## cubic Ba$_4$PoTe$_3$ [Pm$\bar{3}$m, no. 221]
r2SCAN results
computed E$_g$^dir: 1.946 eV

## monoclinic Ag$_3$HfF$_7$ [Cm, no. 8]
r2SCAN+D3(BJ)+SOC results
computed E$_g$^dir: 1.989 eV

## tetragonal SrNbNO$_2$ [P4mm, no. 99], same cell size and shape as BaNbNO$_2$
HSE06 results
computed E$_g$^dir: 3.302 eV
measured: unstrained SrNbNO2 (alloy, I4/mcm): band gap = 1.9 eV (optical absorption edge)

## rhombohedral AgGeP [R3m, no. 160]
SOGGA results
computed E$_g$^dir: 1.070 eV

## CsRbHCl [R3m], +1.6% biaxial strain in the (0001) plane
r2SCAN results
computed E$_g$^dir: 3.906 eV

## rhombohedral In$_5$Al$_2$As$_5$Sb$_2$ [R3m, no. 160]
PBEsol0 results
computed E$_g$^dir: 0.498 eV

## B1 SrO, uniaxial [111] strain of -1.6%
M05 results
computed E$_g$^dir: 6.137 eV
measured: unstrained SrO (NaCl type, Fm-3m): smallest direct gap = 5.79 eV (single crystal, 2 K, direct gap at X point)

## rhombohedral Cs$_3$PS$_3$ [R3m, no. 160], uniaxial [1$\bar{1}$00] strain of -0.75%
HSE06 results
computed E$_g$^dir: 3.473 eV
E(ε) − E(0): 0.102 meV per atom
uniaxial stress σ (positive in tension): -0.088 GPa